| Formula | Symmetry | Case | Theory | Result | measured |
|---|---|---|---|---|---|
| BeCuGaSe$_{3}$ | Cm, monoclinic | - | DFT-HSE06 | volume per atom 20.3 Å3/atom | - |
| SrZnO$_{2}$ | Pnma, orthorhombic | (010) facet, slab thickness = 8.3 Å | r²SCAN+D4 | electron affinity (EA) 2.27 eV | - |
| IrRh | R$\bar{3}$m, rhombohedral | cobalt-on-iridium substitution (Co$_\text{Ir}$), 1 out of 16 | DFT-PBEsol | ΔE$_{sub}$ 0.16 eV | - |
| Hf$_{5}$TiRh$_{8}$In$_{2}$ | P2/m, monoclinic | - | DFT-HSE06 | theoretical VBM–CBM gap 0.00 eV | - |
| FeCo$_{3}$ | P$\bar{3}$m1, trigonal | - | DFT-r2SCAN | average DOS within approximately ±0.2 eV of the Fermi level 0.657 states/eV per atom; spin polarization near the Fermi level -61.85 %; largest on-site spin moment 2.820 μ_B | - |
| NiWO$_{4}$ | C2/m, monoclinic | - | DFT-r2SCAN | largest on-site spin moment 1.675 μ_B | NiWO4 (P2/c): ordered moment = 2.25 μB (single crystal, for Ni, single-crystal neutron diffraction) |
| LaTi$_{2}$Rh$_{2}$ | I4/mmm, tetragonal | - | DFT-r2SCAN | average DOS within approximately ±0.2 eV of the Fermi level 0.904 states/eV per atom | - |
| Cr$_{2}$GaC MAX phase | P6$_{3}$/mmc, hexagonal | yttrium-on-chromium substitution (Y$_\text{Cr}$), 1 out of 16 | PBEsol+DMFT | long-time d-shell moment in the paramagnet (maximum over sites) 0.817 μ_B; maximum equal-time d-shell moment 2.124 μ_B | - |